DFT results

Li1 O2 Ta1 [P6<sub>3</sub>/mmc, No. 194] | r²SCANh | calculated direct gap E<sub>g</sub>^dir: 2.69 eV | ρ<sub>calc</sub>: 9.69 g cm⁻³ | energy above the lowest-energy combination of other phases: -34 meV/atom
NaTiO(BO3) [P-6c2], compare: mixture | PBE | V<sub>atom</sub> (PBE): 11.94 A^3/atom | ΔE<sub>f</sub> (PBE): -2.562 eV per atom
Cr1 Mn1 O4 [P2<sub>1</sub>/c, No. 14] | r2SCAN | ρ<sub>calc</sub>: 5.10 g cm⁻³ | energy above the lowest-energy combination of other phases: 20 meV/atom | cohesive energy (E<sub>coh</sub>): 5.09 eV per atom
Cr4CoGaGe2 [I4/mcm] | r2SCAN | ρ<sub>calc</sub>: 7.12 g cm⁻³ | energy above the lowest-energy combination of other phases: 27 meV/atom | cohesive energy (E<sub>coh</sub>): 3.72 eV per atom | D(E<sub>F</sub>): 0.56 per eV per atom
Cr1 K1 O6 Sn2 [P6<sub>3</sub>/mcm, No. 193] | r2SCAN | largest atomic magnetic moment: 2.44 μB | magnetic polarization J: 0.00 T | energy of the lowest non-ferromagnetic order relative to the ferromagnetic state: -12 meV per magnetic atom
B1 Tc1 V1 [Cmcm, No. 63] | r2SCAN | magnetic moment: 0.0 μ_B/atom
Br5 Cs1 Sr2 [I4/mcm, No. 140] | HSE06 | calculated direct gap E<sub>g</sub>^dir: 5.79 eV
Ba2LuPaO6 [Fm-3m] | PBE | magnetic moment: 0.0 μ_B/atom
Cs1 F6 Mn1 Ni1 [Imma, No. 74] | r²SCAN+U | magnetic moment: 0.0 μ_B/atom
FrCo2F7 [P4/mmm] | r²SCAN+U fit to orders, Monte Carlo | T_N from exchange constants fitted to spin-configuration energies: 371 K
Ba3 Se7 Th1 [Imm2, No. 44] | r2SCAN | bulk elastic modulus: 41 GPa
Ga1 K1 O2 [P2<sub>1</sub>2<sub>1</sub>2<sub>1</sub>, No. 19] | PBEsol, at 300 K with vibrations | vibrationally corrected PBEsol equilibrium volume at room temperature: 15.23 A^3/atom [experiment: Ga1 K1 O2 (Pbca): volume 15.07 Å³/atom (diffraction)]
Cl5 O1 P1 [Pc, No. 7] | r²SCAN+D4 | magnetic moment: 0.0 μ_B/atom
Co1 Na2 O10 Si4 [P-1, No. 2] | r²SCAN+U | ρ<sub>calc</sub>: 2.89 g cm⁻³ | energy above the lowest-energy combination of other phases: -2 meV/atom
As1 Ce1 Rh1 [Pnma, No. 62] | r2SCAN | E<sub>form</sub>: -1.3 eV per atom
Be1 Cl4 Li1 Na1 [Ama2, No. 40] | PBE | calculated direct gap E<sub>g</sub>^dir: 5.57 eV